Computed values

K2Be2Si6O15 in Cmc21 by r2SCAN + spin-orbit coupling => spin-orbit-induced spin splitting in the valence band 0.00 meV, spin splitting of the conduction band 0.00 meV
Zr₃Ti₂Au₃ in P6₃/mcm, No. 193 by r2SCAN meta-GGA => stiffness matrix element C11 206 GPa, stiffness matrix element C12 119 GPa, stiffness matrix element C13 95.2 GPa, stiffness matrix element C33 217 GPa, stiffness matrix element C44 47.8 GPa
KLiP₂O₆ in P2₁/c, No. 14 by r2SCAN meta-GGA => average volume per atom 13.9 A^3/atom; vs observed: volume 13.83 Å³/atom (diffraction)
Ho2RhSi3 in P63/mmc by r2SCAN meta-GGA => plasma frequency 2.79 eV, vF,rms 4.83 ×10⁵ m/s, ρλ 33.0 ×10⁻¹⁶ Ω m², ωp,min 2.77 eV, ħω_p (max) 2.80 eV, ρλ product along the best axis 30.0 ×10⁻¹⁶ Ω m²
MnAlW₂O₈ in P-1, No. 2 by r2SCAN+U => maximum sphere-projected spin moment 4.02 μB
CaCoGe₃ in I4mm, No. 107 by r2SCAN meta-GGA => bulk modulus B0 92 GPa
cadmium tetraphosphide in P2₁/c, No. 14 by r2SCAN meta-GGA => mean Bader atomic volume of cadmium 18.7 Å³, mean Bader atomic volume of phosphorus 21.2 Å³
Ba3BiZr2O9 in P-3m1 by r2SCAN meta-GGA => Bader partial charge averaged over Ba sites 1.59 e, Bader partial charge averaged over Bi sites 2.20 e, Bader partial charge averaged over Zr sites 2.64 e, Bader partial charge averaged over O sites -1.36 e
Cu₆Ga₆Sn in Immm, No. 71 by r2SCAN meta-GGA => bandgap calculated with spin–orbit coupling (SOC) 0.00 eV
Sc₅Al₂Bi₂ in Cmce, No. 64 by r2SCAN meta-GGA => interband contribution to ε2 at 0.5 eV 29, interband contribution to ε2 at 0.75 eV 39, interband contribution to ε2 at 1 eV 38, interband contribution to ε2 at 1.25 eV 27, interband contribution to ε2 at 1.5 eV 19, interband contribution to ε2 at 2 eV 12
KIn₂Sn₂Cl₇ in Imm2, No. 44 by r2SCAN+rVV10 => mean Bader atomic volume of potassium 23.9 Å³, mean Bader atomic volume of indium 30.8 Å³, mean Bader atomic volume of tin 22.4 Å³, mean Bader atomic volume of chlorine 34.2 Å³
ScMg₅ in Cmmm, No. 65 by r2SCAN meta-GGA => unscreened free-electron (Drude) plasma energy 5.21 eV, minimum unscreened ħω_p over polarizations 4.80 eV, lowest plasmon energy 11.21 eV, plasmonic FOM (−Re ε/Im ε) at 633 nm 0.55, solar-weighted absorptance of an optically thick sample 28 %, visible light transmission (VLT) through a 10 nm film 22 %
FeAl₃Si₂ in Pbcn, No. 60 by r2SCAN meta-GGA => stiffness matrix element C11 259 GPa, stiffness matrix element C12 53.5 GPa, stiffness matrix element C13 61.7 GPa, stiffness matrix element C22 262 GPa, stiffness matrix element C23 54.9 GPa, stiffness matrix element C33 271 GPa
Ba₂Pt₄Ga₃Si in P-4m2, No. 115 by r2SCAN meta-GGA => Ba 5p electron count per atom (filled states) 5.9, occupied Ba 5p band center relative to the Fermi level -13.16 eV, Pt 5d electron count per atom (filled states) 9.1, occupied Pt 5d band center relative to the Fermi level -3.40 eV, Ga 4s electron count per atom (filled states) 1.4, occupied Ga 4s band center relative to the Fermi level -6.47 eV
Mg₈Ag₆In in R-3, No. 148 by r2SCAN meta-GGA => electric field gradient (EFG) Vzz at silver nuclei 2.71 ×10²¹ V/m², Ag-site field-gradient asymmetry parameter 0.05, electric field gradient (EFG) Vzz at indium nuclei 15.2 ×10²¹ V/m², In-site field-gradient asymmetry parameter 0.00, magnitude of the In quadrupole coupling constant 283 MHz, highest-frequency In NQR line 47.1 MHz
Cs2ZnNp2S6 in C2/m by r2SCAN+rVV10 => energy offset ΔE to the next same-spin valence band 0.08 eV